Calculated properties

ordered W0.5Mo0.5 (#141) by PET-OMat-S (machine-learned potential) → formation energy from the elements 0.0 eV/atom
HfAsI (#156), +2% biaxial strain in the (0001) plane by PBE+D3(BJ) → wavenumber of the lowest-lying optical phonon at the Brillouin zone centre (negative if imaginary) 75.84 cm⁻¹, orientationally averaged electronic relative permittivity εr,∞ 11.63
Na2V2O5F2 (#15) by PBE+U → net magnetization 0.0 μB per atom
TaVCN (#123) by DFT (LDA) → electronic density of states near the Fermi level (within about 0.2 eV) 0.533 states/eV per atom, average electron speed at the Fermi level 5.349 10⁵ m/s
BC2N (#25), -1.5% biaxial strain in the (100) plane by HSE06@PBE → calculated Eg 2.9 eV [observed: unstrained BC2N (phase not stated): band gap 2.1 eV (indirect, high-resolution EELS)]
InY3Al2N6 (#156) by DFT-PBE → volume 15 Å³ per atom
ordered Ni2In1.5Al1.5 (#10) by DFT-PBE → volume 16 Å³ per atom
ordered GaAs0.5Sb0.5 (#156), +3% biaxial strain in the (0001) plane by DFT-PBE → volume 28 Å³ per atom
TaTiRu3Co3 (#99), -3% biaxial strain in the (001) plane by DFT (r2SCAN) → volume 13 Å³ per atom
calcite-type scandium orthoborate by SevenNet-l3i5 (machine-learned potential) → volume 10 Å³ per atom [observed: volume 9.93 Å³/atom (diffraction)]
cubic BZO by DFT-PBE → me* 0.50 m₀
K4Na2Co2O5 (#136) by DFT (r2SCAN) → largest local magnetic moment (spin contribution) 2.480 μ_B
RuV2WO10 (#31), +2% biaxial strain in the (001) plane by DFT (r2SCAN) → volume 16 Å³ per atom
TaSiC2 (#156) by DFT (LDA) → electronic density of states near the Fermi level (within about 0.4 eV) 0.371 states/eV per atom
ordered PbSe0.125Te0.875 (#12), +1.6% uniaxial strain along [010] by DFT-PBE → volume 35 Å³ per atom
orthorhombic yttrium orthochromite, -1.5% biaxial strain in the (001) plane by WC (remark: not the ground state) → calculated Eg 1.0 eV
vacancy-ordered double perovskite Rb2SeBr6 by DFT (r2SCAN) → volume 33 Å³ per atom
ordered AlP0.5As0.5 (#9) by PET-OMAD-S (machine-learned potential) → bulk modulus K 76 GPa
GaInN2 (R3m) by DFT-PBEsol (remark: without LO-TO splitting) → top zone-centre optical mode 647 cm⁻¹
WVS3Te (#156) by PBE+D3(BJ) → formation energy from the elements -0.7 eV/atom
manganese(II) selenide (#225) by DFT-PBEsol (remark: not the ground state; doubtful) → formation energy from the elements -0.3 eV/atom [observed: formation enthalpy -155.6 kJ/mol (cubic, 298 K)]
silver tantalate (#167), -1.5% uniaxial strain along [0001] by DFT-PBEsol → unit-cell parameter a 5.508 Å, lattice parameter c 13.61 Å, density 9.382 g/cm3, mean NN distance 2.067 Å, minimum distance from Ta to its nearest neighbors 1.990 Å, maximum distance from Ta to its first-shell neighbors 1.990 Å [observed: unstrained AgTaO3 (perovskite type): density 9.244 g/cm³ (X-ray cell volume)]
Pt8Bi2Te (#123), at 1.5 GPa by DFT-PBEsol → electronic density of states near the Fermi level (within about 0.4 eV) 0.425 states/eV per atom
rock-salt barium sulphide, +1.5% biaxial strain in the (001) plane, other dimensions held by HSE06@PBE → calculated Eg 3.1 eV [observed: unstrained BaS (Fm-3m): band gap 3.88 eV]